Simulation summary

[PBEsol+D3(BJ)] Li3Ag3Sn2 in Pmm2, orthorhombic: calculated band gap = 0.0 eV
[DFT (LDA)] HfTiGeSi3 in C2, monoclinic: density of states within about 0.2 eV of the Fermi level = 0.344 states/eV per atom
[DFT (r2SCAN)] TaNbCN in P4/mmm, +3% uniaxial strain along [001]: mean transverse strain = -0.501 %
[RPBE] Al3In in I4/mmm, tetragonal, -2% isotropic strain within the (001) plane (remark: doubtful): mean Fermi velocity = 14.62 10⁵ m/s
[DFT (LDA)] TiZrN2 in P-6m2, hexagonal, +1% isotropic strain within the (10-10) plane: lattice constant c = 5.279 Å, density = 6.594 g/cm³, mean distance to the nearest neighbour = 2.159 Å, shortest distance from Ti to its first shell of neighbours = 2.136 Å, longest distance from Ti to its first shell of neighbours = 2.159 Å, strain normal to the (10-10) plane = -0.554 %
[DFT (PBEsol)] TiSiO4 in C2, monoclinic: hole mass (harmonic mean over directions) = 1.565 m_e
[PET-OMat-S (machine-learned potential)] In3GaN4 in R3m: lowest optical phonon at the zone centre (negative if imaginary) = 62.75 cm⁻¹
[HSE03] half-Heusler DyNiSb: calculated band gap = 0.0 eV [experiment: band gap = 0.13 eV (quoted experiment)]
[MACE-MPA-0 (machine-learned potential)] V2Nb2MoC5 in R-3m: shear modulus (Hill average) = 165.2 GPa, Young's modulus (Hill average) = 423.5 GPa, elastic constant C11 = 537.8 GPa, elastic constant C12 = 192.6 GPa, elastic constant C13 = 247.6 GPa, elastic constant C33 = 455.8 GPa
[hybrid DFT (HSE06)] WZ GaAs: calculated smallest direct gap = 1.012 eV [experiment: GaAs (sphalerite, F-43m): band gap = 1.42 eV (298 K)]
[DFT (PBEsol)] PtSe2, atomically thin sheet: electron affinity = 4.3 eV
[DFT (r2SCAN)] GdTaO4 in P2/c: net moment = 1.2 μB per atom [experiment: GdTaO4 (C2/c): saturation moment per atom = 1.147 μB (powder, saturating magnetisation at 2 K and 9 T)]
[mBJ] Au2S3 in Fdd2, orthorhombic: calculated band gap = 0.7 eV
[DFT (PBE)] orthorhombic tridymite (SiO2) in C222_1, orthorhombic: lowest optical phonon at the zone centre (negative if imaginary) = 43.69 cm⁻¹, mean electronic relative permittivity = 2.188, long-wavelength refractive index (mean over directions) = 1.479 [experiment: SiO2 (amorphous): electronic permittivity = 2.1, refractive index = 1.458 (visible)]
[MACE-MPA-0 (machine-learned potential)] Sc3Ga2AlN6 in P3m1, trigonal, -1.5% isotropic strain within the (0001) plane: volume = 13 Å³ per atom
[DFT (PBEsol)] NbMoN2 in P-6m2, hexagonal, external pressure of 20 GPa: volume = 10 Å³ per atom
[DFT (r2SCAN)] Cd3Al2Sn3C2 in P-6m2, hexagonal, external pressure of 3 GPa: volume = 21 Å³ per atom
[DFT (PBEsol)] ZrPtSe3Te, atomically thin sheet, isotropic in-plane strain of +2% (remark: doubtful): density of states within about 0.2 eV of the Fermi level = 0.213 states/eV per atom
[DFT (LDA)] La2Co3 in Cmce: density of states within about 0.2 eV of the Fermi level = 0.988 states/eV per atom, spin polarisation near the Fermi level = -31.39 %, largest spin moment on one atom = 0.895 μB [experiment: ordered moment = 0.35 μB (powder, for Co, neutron diffraction)]
[DFT (PBEsol)] Mn2PtNi5 in Pmmm, orthorhombic, in the unit cell of Mn2CoNi5: net moment = 1.0 μB per atom
[PET-OMAD-S (machine-learned potential)] Zr4HfO10 in R-3m, rhombohedral, +2% isotropic strain within the (0001) plane: energy relative to the unstrained cell = 7.919 meV/atom, mean in-plane stress, positive in tension = 5.705 GPa
[DFT (PBE)] SrIBr in P4/nmm: density = 4.163 g/cm³, mean distance to the nearest neighbour = 3.341 Å, lattice constant a = 5.506 Å, lattice constant c = 7.747 Å, mean distance from the Sr site to its 8 nearest neighbours = 3.368 Å
[DFT (PBE)] ZrTiSi2 in Pmn2_1, orthorhombic, -0.8% isotropic strain within the (001) plane: density of states within about 0.2 eV of the Fermi level = 0.304 states/eV per atom, energy relative to the unstrained cell = 2.216 meV/atom, mean in-plane stress, positive in tension = -2.556 GPa
[DFT (PBEsol)] CaHgH3 in R3c, rhombohedral: volume = 14 Å³ per atom